{"compound": "tetragonal Ni2PdPt3Fe6", "space_group": "P4/mmm, tetragonal", "system": "Co-for-Fe substitution (site 1 of 3), with 16.7% cobalt", "method": "LDA", "mean density of states in a window of roughly ±0.4 eV centred on EF [states/eV per atom]": 0.954, "spin polarisation in the vicinity of the Fermi level [%]": -45.73, "total magnetization of the cell [Bohr magnetons]": 17.8, "maximum spin magnetic moment on a single atom [Bohr magnetons]": 2.726}
{"compound": "tetragonal Cu2CaGeSe4", "space_group": "I-42m, tetragonal", "method": "LDA", "remark": "doubtful: it includes the strain energy of another functional's geometry", "ΔEf [eV/atom]": -0.58}
{"compound": "trigonal Sn4S6SeTe", "space_group": "P3m1, trigonal", "system": "Sb-for-Sn substitution (site 4 of 4), substituted fraction x = 1/16", "method": "optB88-vdW", "remark": "doubtful: it includes the strain energy of another functional's geometry", "substitutional energy [eV]": 0.81}
{"compound": "trigonal Zr3HfC2", "space_group": "P-3m1, trigonal", "system": "Si-for-C substitution (next to 6 Zr), substituted fraction x = 1/12", "method": "PBEsol", "remark": "doubtful: the average over energy may be far from the value at the Fermi level itself, and can even change the other way", "mean density of states in a window of roughly ±0.4 eV centred on EF [states/eV per atom]": 0.812}
{"compound": "NiCo5Fe6", "system": "slab model of the (10-10) surface, approximately 10 Å thick, {211} in cubic notation", "method": "PBEsol", "calculated band-gap energy [eV]": 0.00}
{"compound": "trigonal In2CuNiPd", "space_group": "P3m1, trigonal", "system": "neutral Pd self-interstitial, periodic cell with 30 atoms", "method": "LDA", "mean density of states in a window of roughly ±0.4 eV centred on EF [states/eV per atom]": 0.438}
{"compound": "Sb2SSeTe", "system": "neutral Se antisite on the S site (site 2 of 2) in a sheet, periodic cell with 20 atoms", "method": "LDA", "CBM depth below vacuum [eV]": 4.87}
{"compound": "tetragonal Mo2YSi2C", "space_group": "P4/mmm, tetragonal", "method": "SG4", "mean density of states in a window of roughly ±0.4 eV centred on EF [states/eV per atom]": 0.547}
{"compound": "orthorhombic AcBr2I", "space_group": "Cmcm, orthorhombic", "method": "PBEsol", "aggregate shear-wave velocity VS [km s⁻¹]": 1.586, "Debye temperature from elastic wave velocities [K]": 164.4}
{"compound": "monoclinic SnCaK2O4", "space_group": "P2/m, monoclinic", "system": "neutral Sn monovacancy, relative to the pure elements, supercell of 32 atoms", "method": "SevenNet-l3i5+D3(BJ) (machine-learned potential)", "formation energy [eV]": 9.56}
{"compound": "tetragonal ZnRh2Hf", "space_group": "P4/mmm, tetragonal", "system": "neutral Zn monovacancy, relative to the pure elements, supercell of 32 atoms", "method": "PBEsol", "formation energy [eV]": 2.40}
{"compound": "Cu2SiS3", "space_group": "Fdd2", "system": "(010) surface, 16.5 Å film", "method": "r2SCAN+D3(BJ)-ATM", "remark": "doubtful: it includes the strain energy of another functional's geometry", "E_surf [J/m2]": 0.62}
{"compound": "1T-palladium ditelluride", "measured": "a = 4.037, c = 5.132 Å (CdI2 type, 300 K, powder XRD refinement)", "method": "r²SCAN", "remark": "doubtful: the k-mesh, or the interpolation on it, may be too coarse", "length of lattice vector a [Å]": 4.077, "unit-cell edge length c [Å]": 5.204}
{"compound": "orthorhombic Pt3NbCa2Ge4", "space_group": "C222, orthorhombic", "method": "HISS", "mean density of states in a window of roughly ±0.4 eV centred on EF [states/eV per atom]": 0.318}
{"compound": "La5Ga4Al", "space_group": "P4/mmm", "method": "r2SCAN+D4+SOC", "mean density of states in a window of roughly ±0.4 eV centred on EF [states/eV per atom]": 0.542}
{"compound": "orthorhombic ZnSbI", "space_group": "Cmcm, orthorhombic", "method": "HSE12+SOC", "conduction-band effective mass [mₑ]": 0.21}